Calculated properties

formula & space group & functional & V/N [Å^3/atom] & expt. \\
\hline
cubic ScRu$_{2}$Sb & Fm$\bar{3}$m & r²SCAN+rVV10 & 16 & - \\
TlHf2S4 & Pnma & r²SCAN & 22 & - \\
monoclinic GdAg$_{11}$AlAs$_{3}$Se$_{16}$ & Pm & r²SCAN+rVV10 & 25 & - \\
orthorhombic CuV$_{2}$O$_{6}$ & Pbam & HSE & 15 & - \\
TlV3O8 & P21/m & r²SCAN & 14 & volume 13.55 Å³/atom (diffraction) \\
orthorhombic VReN$_{3}$ & Cmcm & r²SCAN & 10 & - \\
trigonal Ti$_{4}$Nb$_{2}$S$_{9}$ & P$\bar{3}$m1 & r²SCAN+rVV10 & 18 & - \\
Hf4Ni15Sn & P4/mmm & r²SCAN & 13 & - \\
monoclinic Tl$_{3}$CdCl$_{5}$ & C2/m & r²SCAN+rVV10 & 28 & - \\
hexagonal Mg$_{2}$Fe$_{3}$Ni$_{9}$P$_{7}$ & P$\bar{6}$ & r²SCAN & 12 & - \\